orthorhombic HgGe2SnTe4 [Cmmm, No. 65] by HSE06 (remark: doubtful: it includes the strain energy of another functional's geometry) => formation energy -0.07 eV per atom
ReNiSn [P-43m] by r2SCAN => formation energy 0.48 eV per atom
orthorhombic Sc2Pd2Ge3 (scandium palladium germanide) [Cmcm, No. 63] by r2SCAN => formation energy -0.78 eV per atom
In4AlP3SbAs [Cc], P1 order with 100% unlike pairs by HSE06 => formation energy -0.34 eV per atom
cubic Hf4BP3 [Pm-3m, No. 221] by r2SCAN => formation energy -1.18 eV per atom
orthorhombic intermetallic FeCu4CoAl6 [Amm2, No. 38] by PET-OMat-S (machine-learned potential) => formation energy -0.29 eV per atom
tetragonal Y2Co5P2 (yttrium cobalt phosphide) [P4/mmm, No. 123] by TM (remark: doubtful: it includes the strain energy of another functional's geometry) => formation energy -0.56 eV per atom
tetragonal K2Ba2SbBi [P4mm, No. 99] by HSE06 => formation energy -0.78 eV per atom
rhombohedral Sc2SbS [R-3m, No. 166] by LAK (remark: doubtful: it includes the strain energy of another functional's geometry) => formation energy -1.40 eV per atom
tetragonal Sr2CoAsO6 [I4/m, No. 87] by LDA (remark: not the ground state; doubtful: it includes the strain energy of another functional's geometry) => formation energy -2.26 eV per atom
triclinic Ge3PO4F3 [P1, No. 1] by r2SCAN (remark: doubtful: it includes the strain energy of another functional's geometry) => formation energy -1.97 eV per atom
orthorhombic intermetallic Ca2MgRu2 [Immm, No. 71] by r2SCAN => formation energy 0.02 eV per atom
HfVS3Te [P3m1] by PET-OMat-S (machine-learned potential) (remark: doubtful: it includes the strain energy of another functional's geometry) => formation energy -1.08 eV per atom
monoclinic NiTlSe (nickel thallium selenide) [C2/m, No. 12] by r2SCAN => formation energy -0.25 eV per atom
NbIrSi [F-43m] by PET-OMat-S (machine-learned potential) => formation energy -0.71 eV per atom
cubic Laves phase ZrCo2 by LDA (remark: doubtful: it includes the strain energy of another functional's geometry) => formation energy -0.42 eV per atom [observed: formation enthalpy -107 kJ/mol (298 K, direct synthesis calorimetry)]
cubic intermetallic Ti2Ir [Fd-3m, No. 227] by LDA (remark: doubtful: it includes the strain energy of another functional's geometry) => formation energy -0.61 eV per atom
rhombohedral V3Al2C2N3 [R3m, No. 160] by N12 (remark: doubtful: it includes the strain energy of another functional's geometry) => formation energy -0.70 eV per atom
monoclinic FePSe4 [C2/m, No. 12] by LDA (remark: doubtful: it includes the strain energy of another functional's geometry) => formation energy -0.20 eV per atom
orthorhombic Ba2GaSe (barium gallium selenide) [Cmcm, No. 63] by r2SCAN => formation energy -1.39 eV per atom
Zr2Si [P4/nmm] by LAK (remark: doubtful: it includes the strain energy of another functional's geometry) => formation energy -0.63 eV per atom [observed: Zr2Si (tetragonal, I4/mcm): formation enthalpy -208.5 kJ/mol]
Y2Ag2Al3 [C2/m] by r2SCAN => formation energy -0.44 eV per atom
orthorhombic Si3O4 [Pbam, No. 55] by r²SCAN+rVV10 (remark: doubtful: it includes the strain energy of another functional's geometry) => formation energy -2.12 eV per atom
TaPt3S3Se5 [P3m1] by rVV10 => formation energy -0.46 eV per atom
tetragonal Sm2BiO2 (samarium bismuth oxide) [I4/mmm, No. 139] by PBEsol => formation energy -2.48 eV per atom
rhombohedral ZnAl4As4S [R3m, No. 160] by SevenNet-0 (machine-learned potential) => formation energy -0.55 eV per atom
tetragonal intermetallic Nb4WMo3 [I4/mmm, No. 139], I4/mmm site ordering, fraction of unlike pairs = 42% by PET-MAD-S 1.6 (machine-learned potential) => formation energy -0.07 eV per atom
monoclinic Na2Nb2SeS5 [Cm, No. 8] by r2SCAN => formation energy -1.13 eV per atom
tetragonal intermetallic TiMoCo3Ga3 [P-4m2, No. 115] by TM (remark: doubtful: it includes the strain energy of another functional's geometry) => formation energy -0.24 eV per atom
Ge9Si [I-4] by r2SCAN => formation energy 0.00 eV per atom
tetragonal Cu3AsTe4 [I-42m, No. 121] by PET-MAD-S 1.6 (machine-learned potential) => formation energy -0.08 eV per atom
tetragonal LaCuSe (lanthanum copper selenide) [P4/nmm, No. 129] by PET-MAD-S 1.6 (machine-learned potential) => formation energy -0.83 eV per atom